First-principles data

According to PBEsol, the (11-20) surface of CoRhAl (space group P3m1) (6.7 Å film) has a magnetic moment of 0.50 μB/atom.

At the PBEsol level, vacancy-ordered double perovskite Rb2WCl6(111) surface (film thickness 11.4 Å) shows a surface energy of 0.08 J/m2.

According to PET-OMat-S+D3(BJ) (machine-learned potential), In on the Zn site (InZn) in Mg5Zn2O7 (space group #12) (substituted fraction x = 1/6) has a substitution energy of 2.01 eV.

At the r²SCAN+D3(BJ) level, a sheet of PbHgTe2 (space group R3m) (3 layers) shows a mean distance to the nearest neighbour of 2.890 Å, a height between the outermost atoms of 22.35 Å and a mean spacing of the layers of 8.503 Å.

According to PET-OMat-S (machine-learned potential), Al5PAs4 (space group #160) has a bulk modulus of 70 GPa.

According to MACE-MPA-0 (machine-learned potential), a neutral O vacancy (VO) (site 5 of 6) in Ba2SrTi3O9 (space group #25) (30-atom simulation cell, with respect to the elemental phases) has a formation energy of 5.20 eV.

According to vdW-DF2, the neutral O self-interstitial (O_i) in alpha-AgGaO2 (periodic cell with 28 atoms) has a net spin moment of the cell of 2 μB and a largest spin moment on one atom of 0.674 μB.

According to MACE-MPA-0 (machine-learned potential), TiCr2Mo3N6 (space group #162) has a bulk modulus of 410 GPa.

At the PBE+D3(BJ) level, a two-dimensional crystal of BiSbTe3 (space group #160) (N = 2 layers) shows an electron effective mass of 0.09 m_e.

According to PET-OMat-S (machine-learned potential), Si substituting for In in corundum-type In2O3 (space group R-3c) (1 in 12) has a substitution energy of -1.14 eV.

According to r²SCAN, L10 PdPt(110) surface (film thickness 13.6 Å) has a mean distance to the nearest neighbour of 2.736 Å, a distance between the film's outermost nuclei of 11.88 Å and a shortest distance between two atoms of 2.693 Å.

According to PBE, Pb5S4Se(11-20) surface (space group #166) (film thickness 8.4 Å) has an ionization potential of 4.57 eV.

According to PBE+U, Al on the In site (AlIn) in Ag3In2BiO6 (space group #12) (substituted fraction x = 1/6) has a computed widest gap near the Fermi level of 1.897 eV and a computed gap between filled and empty levels of 1.897 eV.

At the rev-vdW-DF2 level, a two-dimensional crystal of delta-GaSe (space group #186) (N = 4 layers) shows an electron affinity of 4.45 eV. In the lab, GaSe (phase not stated) shows an electron affinity of 3.35 eV.

At the PBEsol level, Zn on the In site (ZnIn) in InI (space group #15) (substituted fraction x = 1/14) shows a computed widest gap near the Fermi level of 0.323 eV and a computed gap between filled and empty levels of 0.000 eV.

According to optB88-vdW, a neutral S vacancy (VS) (site 2 of 4) in WMoS4 (space group #6) (36-atom simulation cell, with respect to the elemental phases) (remark: doubtful: it includes the strain energy of another functional's geometry) has a formation energy of 3.02 eV.

According to r²SCAN, ScZr2CN2 (space group #156) has a density of states within about 0.4 eV of the Fermi level of 0.192 states/eV per atom.

According to LDA, ScCu2N2I(11-20) surface (space group #187) (film thickness 4.8 Å) has a density of states within about 0.2 eV of the Fermi level of 0.823 states/eV per atom.

According to PBEsol, CoNiSi2(010) surface (space group #31) (film thickness 15.6 Å) has a computed band gap of 0.00 eV.

According to PET-MAD-S 1.6 (machine-learned potential), S on the N site (SN) in WMoN2 (space group #194) (substituted fraction x = 1/16) has a substitution energy of 1.92 eV.

According to PBEsol, zircon-type BTaO4 has a computed band gap of 3.55 eV.

According to LDA, Mg2Cd2ZnHgTe6 (space group C2) has a density of 5.702 g/cm³, a mean distance to the nearest neighbour of 2.698 Å, a lattice constant a of 6.330 Å, a lattice constant b of 18.97 Å, a lattice constant c of 6.332 Å and a β of the conventional cell of 90.09 °.

At the HSE06+D3(BJ) level, the (010) surface of In3PSb2 (space group Imm2) (6.7 Å film) shows an electron affinity of 4.28 eV.

According to r²SCAN, wurtzite BP has a computed band gap of 1.19 eV. When BP (F-43m) is measured, the band gap is 2.0 eV (300 K).